- Zr6MoBi2 (P-62m): DFT (PBEsol) magnetization M 0.00 μB/atom
- CaP2O6 (No. 12): r2SCAN meta-GGA ε_inf 2.29, lowest zone-center optical phonon frequency -94 cm-1, ω_max(Γ) with LO–TO splitting 1390 cm-1
- Th2AsN2 (No. 164): r2SCAN+rVV10 photon-energy span of the hyperbolic band 0.00 eV, CIELAB chroma 3, CIELAB lightness 56, CIELAB red–green component 0.00, colour coordinate b* -3, minimum principal-axis plasma energy ħω_p,min 0.86 eV
- LiSn (No. 199): r2SCAN meta-GGA theoretical density 5.00 g/cm3, E_hull (compound itself excluded from the hull) 9 meV atom⁻¹, E_coh per atom 2.74 eV atom⁻¹, N(EF) 0.28 per eV per atom
- ilmenite NaBiO3 (No. 148): r2SCAN meta-GGA formation energy per atom -1.28 eV atom⁻¹
- GeP4Br4 (No. 216): r2SCAN meta-GGA magnetization M 0.00 μB/atom
- CdUO4 (No. 65): HSE06 hybrid DFT theoretical band-gap energy 3.87 eV
- PdAuAl4 (No. 123): r2SCAN meta-GGA theoretical density 6.45 g/cm3, E_hull (compound itself excluded from the hull) 12 meV atom⁻¹, E_coh per atom 4.21 eV atom⁻¹, N(EF) 0.35 per eV per atom
- HfTiMoB2 (No. 38): DFT (PBEsol) minimum eigenvalue of the electron-phonon resistivity tensor ρe-ph at room temperature 11.60 μΩ·cm, electrical resistivity anisotropy ratio (max/min) 2.87, Ziman resistivity ρe-ph at T = 77 K 1.70 μΩ·cm, temperature coefficient of the phonon-limited resistivity at room temperature 0.40 % per K, Drude transport lifetime τtr at room temperature 10.2 fs, plasma frequency (PBEsol) 5.54 eV
- Ga2ZrSe4 (No. 160): r2SCAN+rVV10 formation energy per atom -1.06 eV atom⁻¹
- SiB3N3H4 (P21/c): r2SCAN+rVV10 magnetization M 0.00 μB/atom
- Be5Zn (No. 216): r2SCAN meta-GGA magnetization M 0.00 μB/atom
- MgNiZn2 (No. 225): DFT (PBEsol) formation energy per atom -0.14 eV atom⁻¹
- monoclinic Cu2GeS3 (No. 9), spin-paired calculation: HSE06 hybrid DFT theoretical band-gap energy 1.06 eV [experiment: Cu2GeS3 (Cc): band gap = 1.59 eV (exciton photoluminescence)]
- BaMg2Ir2 (No. 123): DFT (PBEsol) theoretical density 8.72 g/cm3, N(EF) 0.77 per eV per atom
- PbP (No. 187): r2SCAN meta-GGA theoretical band-gap energy 0.46 eV
- LaCu4PO (No. 63): DFT (PBEsol) formation energy per atom -1.06 eV atom⁻¹
- AlPO4 (Cmcm): HSE06 hybrid DFT theoretical minimum direct band gap 7.38 eV, theoretical density 3.47 g/cm3, E_hull (compound itself excluded from the hull) 99 meV atom⁻¹ [experiment: AlPO4 (berlinite, P3121): density = 2.618 g/cm³ (calculated from X-ray cell)]
- RaPdCd (No. 189): DFT (PBEsol) logarithmic average phonon frequency ω_log 5.7 meV, λep⟨(ħω)²⟩ 20 meV²
- Ba2NF (No. 166), temperature: 300: PET-OMAD, anharmonic (SCPH) (on a structure that the potential relaxed and DFT didn't) MLIP-based SCPH lowest static phonon frequency of the superlattice at room temperature 22 cm-1, static-limit frequency of the lowest-lying mode that doubles the unit cell, from SCPH at room temperature with a machine-learned force field 22 cm-1, anharmonicity measure σ^A at room temperature (SCPH, MLIP) 0.41, vibrational free energy at room temperature from SCPH with a machine-learned potential -41.9 meV atom⁻¹, lowest temperature of dynamical stability from SCPH with an MLIP 0.0 K
- Na3H3Se2S (No. 11): r2SCAN+rVV10 magnetization M 0.00 μB/atom
- Li6Ca2CdO6 (No. 148): r2SCAN, averaged at 300 K average effective mass of holes 4.65 mₑ
- GeAsSe (Amm2): r2SCAN, of the electrons alone Δn 0.496, index of refraction 3.010
- AgInHfBr6 (R3): vdW-DF-cx formation energy per atom -0.97 eV atom⁻¹